Calculated properties

## ZrO2 (space group P6_3/mmc)
DFT-HSE06 results
calculated least direct gap: 2.20 eV
calculated band gap with spin-orbit coupling: 2.01 eV
measured: ZrO2 (monoclinic, P21/c): smallest direct gap 5.3 eV (electron energy loss spectroscopy); ZrO2 (phase not stated): band gap 5.8 eV

## Ag2HfGeO5 (space group Pna2_1)
r2SCAN+rVV10 results
density: 7.38 g/cm³
energy above competing phases: 63 meV/atom
cohesive energy: 5.41 eV/atom

## NaTlRhMo2O3(PO4)3 (space group Pmmn)
r2SCAN+U results
energy above competing phases: 53 meV/atom

## Cr2V3N3 (space group I4/mmm)
DFT-HSE06 results
calculated band gap: 0.00 eV

## BaYCuO3 (space group P2_1/m)
DFT-r2SCAN results
magnetic moment: 0.00 μB/atom

## Cs2MnCl6 (space group Fm-3m), (331) surface
r2SCAN+U+rVV10 results
surface energy: 0.21 J/m2

## MnAl4 (space group Cmcm), double counting: fixed, bands: r2scan, kelvin: 600
r2SCAN+DMFT at 600 K with a fixed double counting, paramagnetic results
paramagnet's gap by DMFT: 0.0 eV
mass enhancement by DMFT: 1.35
electronic heat capacity coefficient γ by DMFT, per formula unit: 7.5 mJ/(mol K²)
lasting local moment by DMFT: 0.53 μB
largest instantaneous local moment along one axis by DMFT: 1.98 μB

## ZrNb3Fe8 (space group P-4m2)
DFT-r2SCAN results
shear modulus: 90 GPa
Young's modulus: 229 GPa